compound, symmetry, case, method, remark, computed band gap [eV], measured
SnGe2Se2Te(110) slab, Cmc21, film 17.1 angstroms in thickness, DFT (PBEsol), -, 0.62, -
molybdenum monoboride(100) slab, I41/amd, film 4.7 angstroms in thickness, DFT (PBEsol), -, 0.00, "bulk MoB (α, I41/amd): band gap 0 eV (metallic, no gap)"
MgGeO3, P21/m, "sheet, 2 layers", r2SCAN+D3(BJ), -, 4.08, "bulk MgGeO3 (Pbca): optical gap 5.68 eV (polycrystal, 295 K, diffuse reflectance)"
TaTiCo5Ru, Pmm2, -, hybrid DFT (HSE06), -, 0.00, -
Rb2NaCrF6, Fm-3m, "(110) surface, 8.9 Å film", HISS, -, 6.36, -
Ta2Mo(110) slab, I4/mmm, film 6.8 angstroms in thickness, hybrid DFT (HSE06), -, 0.00, -
Ti3Pt3Ge2Si, Imm2, -, DFT (r2SCAN), -, 1.10, -
PdGa, P213, "(001) surface, 12.2 Å film", N12, -, 0.00, -
Pb2SeTe, Pmn21, "(100) surface, 4.5 Å film", TM, -, 1.37, "bulk PbSe0.5Te0.5 (alloy, Fm-3m): band gap 0.3 eV (300 K, optical gap)"
PdAuCuSn2, -, "(11-20) film, about 9 Å thick (on the ordered crystal's own axes), with In for the outermost Sn", hybrid DFT (HSE06), -, 0.00, -
TaNiP(100) slab, Pnma, film 12.1 angstroms in thickness, mBEEF, -, 0.00, -
YTiNbIr2(100) slab, I-4m2, film 6.5 angstroms in thickness, MS-PBEl, -, 0.00, -
SnSSe, C2/m, -, HSE06+D3, -, 1.61, "SnSSe (alloy, P-3m1): band gap 1.59 eV (nanostructure, diffuse reflectance)"
Pt7ZnSi2, I4/mmm, -, hybrid DFT (HSE06), -, 0.00, -
SnGe2SeTe2, Cm, "(010) surface, 8.3 Å film", DFT (r2SCAN), -, 0.45, -
CoSbS3, C2/m, "two-dimensional structure, 1L", hybrid DFT (HSE06), doubtful: the gap is so narrow that the bands may be crossed or inverted, 0.14, -
Hf3ZrIn3(0001) slab, P63/m, film 5.0 angstroms in thickness, HISS, -, 0.00, -
Ag3PSe4(100) slab, Pmn21, film 15.7 angstroms in thickness, rVV10, -, 0.78, -
MgTi4N5(010) slab, Immm, film 6.3 angstroms in thickness, r2SCAN+rVV10, -, 0.00, -
sodium indate, R-3m, -, PBEsol+SOC, -, 1.99, "optical gap 3.85 eV (from a Tauc plot, at an unstated temperature, by diffuse reflectance, on a powder)"
Cu2GeSe2Te(100) slab, Imm2, film 4.0 angstroms in thickness, DFT (r2SCAN), -, 0.63, -
Ba2InO3F(100) slab, P4/nmm, film 10.4 angstroms in thickness, sX-LDA, -, 2.54, "bulk Ba2InO3F (P4/nmm): band gap 4.28 eV (powder, diffuse reflectance)"
ordered Ta0.2Nb0.8Ru(101) slab, P4/m, film 11.2 angstroms in thickness, HISS, -, 0.00, -
YZn4Ga2(110) slab, Cmmm, film 7.7 angstroms in thickness, DFT (r2SCAN), -, 0.00, -